formula  symmetry  system  functional  remark  result  measured
C3 Ca1 Cd2 N6  No. 12  -  r²SCAN  -  computed widest gap near the Fermi level 3.051 eV; computed gap between filled and empty levels 3.051 eV  -
Hf1 S6 Zr2  No. 164  -  LDA  -  computed widest gap near the Fermi level 0.753 eV; computed gap between filled and empty levels 0.753 eV  -
Na4AgCl5  C2/m  -  HSE06@PBE  -  computed widest gap near the Fermi level 4.288 eV; computed gap between filled and empty levels 4.288 eV  -
3C-SiC  No. 216  neutral C_Si, 54-atom simulation cell  HSE06@PBE  -  computed widest gap near the Fermi level 2.247 eV; computed gap between filled and empty levels 2.247 eV  undoped SiC (3C, F-43m): band gap 2.2 eV (bulk)
zinc-blende GaN  -  -  RPBE+D3  -  computed widest gap near the Fermi level 1.679 eV; computed gap between filled and empty levels 1.679 eV  band gap 3.3 eV (zincblende, low temperature)
Cd2 Hg1 S2 Se1  No. 156  Cu_Cd (next to 1 S and 3 Se), 1 in every 8 substituted  HSE06+D3(BJ)  -  computed widest gap near the Fermi level 0.878 eV; computed gap between filled and empty levels 0.000 eV  -
baddeleyite (ZrO2)  -  -  HSE06@PBE  -  computed widest gap near the Fermi level 5.566 eV; computed gap between filled and empty levels 5.566 eV  band gap 5.5 eV
Br4 K2 Pd1  No. 123  -  HSE03  doubtful  computed widest gap near the Fermi level 2.350 eV  optical gap 1.82 eV (single crystal, 8 K, optical absorption)
Mg1 O3 Zn2  No. 156  -  r2SCAN0  -  computed widest gap near the Fermi level 3.941 eV; computed gap between filled and empty levels 3.941 eV  Mg1 O3 Zn2 (alloy, P63mc): band gap 3.99 eV (film, optical transmission)
S4 Se1 Te1 Zn6  No. 156  -  HSE06@PBE  -  computed widest gap near the Fermi level 1.152 eV; computed gap between filled and empty levels 1.152 eV  -
ordered Mg0.875Zn0.125O  No. 65  -  WC  -  computed widest gap near the Fermi level 3.950 eV; computed gap between filled and empty levels 3.950 eV  -
scheelite-type SrMoO4  -  neutral O_i, 24-atom simulation cell  r²SCAN  -  computed widest gap near the Fermi level 3.492 eV; computed gap between filled and empty levels 3.492 eV  -